compound, symmetry, case, observed, theory, result
Cs3LiPb5, #107, -, -, r2SCAN, density ρ 5.59 g/cm3; ΔE vs. competing phases 77 meV atom⁻¹; atomisation energy per atom 2.27 eV/atom
BiSI, F-43m, -, "BiSI (Pnma): formation enthalpy -116.3 kJ/mol, or -0.4018 eV/atom (powder, 298 K, decomposition pressure measurements)", r2SCAN+rVV10, enthalpy of formation -0.46 eV/atom
BaAg2P4, I4/mmm, -, -, r2SCAN, total magnetic moment per atom 0.00 μB per atom
Ba3Mg2Sb2Te2, R-3m, -, -, HSE06, calculated smallest valence-to-conduction band separation at the same k-point 2.15 eV; density ρ 4.74 g/cm3; ΔE vs. competing phases 6 meV atom⁻¹
Ag2PdBr3Cl3, #157, -, -, r2SCAN, enthalpy of formation -0.48 eV/atom
EuZr4S5, #166, -, -, r2SCAN, calculated electronic band gap 0.00 eV
BiVO4, #13, -, BiVO4 (Pbcn): volume 13.46 Å³/atom (diffraction), PBE, cell volume per atom 13.8 Å^3/atom
BeGaBS4, #1, -, -, HSEsol, total magnetic moment per atom 0.00 μB per atom
LiBrO3, #62, -, -, "G₀W₀@r2SCAN, before the exciton", calculated G0W0 band gap without excitonic effects 7.12 eV
La6CoSi3, #71, -, -, r2SCAN, calculated electronic band gap 0.00 eV
Cu2GaBS4, #121, -, -, HSE06, total magnetic moment per atom 0.00 μB per atom
SrP4O11, #3, -, -, r2SCAN, cell volume per atom 13.2 Å^3/atom
NaBaAs, #62, -, -, r2SCAN+rVV10, calculated electronic band gap 1.42 eV
LaLuSe3, #63, -, -, r2SCAN, cell volume per atom 26.8 Å^3/atom
CsCuSe, Cmcm, -, -, r2SCAN, cell volume per atom 34.7 Å^3/atom
SnNb3S6, #182, -, -, r2SCAN, smallest unscreened plasma frequency for any polarisation direction 0.70 eV; ωp (maximum over directions) 2.72 eV; root mean square Fermi velocity 3.79 10⁵ m/s; electron mean free path–resistivity product λρ_0 37.2 10⁻¹⁶ Ω m²; ρλ along the best axis 25.8 10⁻¹⁶ Ω m²; ρλ along the worst axis 315.8 10⁻¹⁶ Ω m²
K2CeF6, #164, -, -, HSE06, calculated electronic band gap 5.38 eV
hexagonal WSi2, P6222, -, "WSi2 (tetragonal, I4/mmm): formation enthalpy -92.9 kJ/mol", r2SCAN, enthalpy of formation -0.24 eV/atom
MgBeH3F7, #143, -, -, r2SCAN+rVV10, "calculated monolayer Eg,dir − Eg 0.00 eV; depth of the highest occupied state below the vacuum level in an isolated layer 9.72 eV; work function difference ΔΦ between the two faces of a free-standing layer 1.09 eV; calculated band gap increase from bulk to freestanding monolayer 0.19 eV; 2D magnetization M2D of a freestanding layer 0 μB per nm²"
Ba2AcNbO6, #44, -, -, r2SCAN, calculated electronic band gap 3.52 eV
CrTiOsO6, #102, -, -, r2SCAN+U, enthalpy of formation -2.23 eV/atom
KFeCl4, #82, transition: Curie, -, "r2SCAN+U fit to orders, Monte Carlo", Curie point from a fit to magnetic orderings 2 K
Na2VF4, #65, -, -, r2SCAN+U, total magnetic moment per atom 0.00 μB per atom
ThNiSi, #194, -, -, r2SCAN, total magnetic moment per atom 0.00 μB per atom
NH4GeCl3, #160, -, -, r2SCAN+D4, density ρ 2.12 g/cm3; ΔE vs. competing phases 15 meV atom⁻¹
CsTlSe2, I-4m2, -, -, HSEsol, enthalpy of formation -0.75 eV/atom
tetragonal NiCr2O4, -, -, net moment 0.0429 μB/atom, PBE+U, total magnetic moment per atom 0.57 μB per atom
CdAl2Te4, #23, -, -, r2SCAN+rVV10, total magnetic moment per atom 0.00 μB per atom
BaReO3Cl3, #9, -, -, r2SCAN+rVV10, total magnetic moment per atom 0.00 μB per atom
half-Heusler YPtSb, -, -, -, HSE06, enthalpy of formation -1.43 eV/atom
double perovskite Ba2CoReO6, -, -, -, r2SCAN+U, enthalpy of formation -2.43 eV/atom
Cs2RbAs, #216, -, -, r2SCAN, cell volume per atom 41.3 Å^3/atom